Computed values

r²SCAN run on Mg4Nb2O9 (P-3c1) finished: volume = 11 Å³/atom; vs expt.: volume 10.79 Å³/atom (diffraction)
HSE06 run on FeAu (P4/mmm) finished: volume = 16 Å³/atom
r²SCAN+D3(BJ) run on TiAsTe4 (P2/m) finished: volume = 28 Å³/atom
SevenNet-l3i5 (machine-learned potential) run on calcium hafnium titanium oxide Ca3HfTiO7 (I4mm) finished: volume = 13 Å³/atom
GGA-PBEsol run on gallium indium aluminum nitride GaInAl2N4 (C2/m), under uniaxial strain of +1.5% in the [001] direction finished: volume = 10 Å³/atom
PET-MAD-S 1.6 (machine-learned potential) run on SiGe5O12 (Cm), pressurized to 4.5 GPa finished: volume = 13 Å³/atom
GAM run on Mg2Cd2S3Se (Cmm2) finished: volume = 26 Å³/atom
GGA-PBEsol run on Ba2SrP2O8 (R-3m) finished: volume = 14 Å³/atom
r²SCAN run on In3Y4BN8 (P3m1), pressurized to 2.5 GPa finished: volume = 16 Å³/atom
LDA run on barium zirconium palladium oxide Ba2ZrPdO6 (Fm-3m) finished: volume = 13 Å³/atom
r²SCAN run on ScV2B6 (P63/mmc) finished: volume = 8 Å³/atom
rVV10 run on C4H4N8 (P21/c), at 6 GPa finished: volume = 8 Å³/atom; vs expt.: C4H4N8 (P21/c) at ambient pressure: volume 10.39 Å³/atom (93 K, diffraction)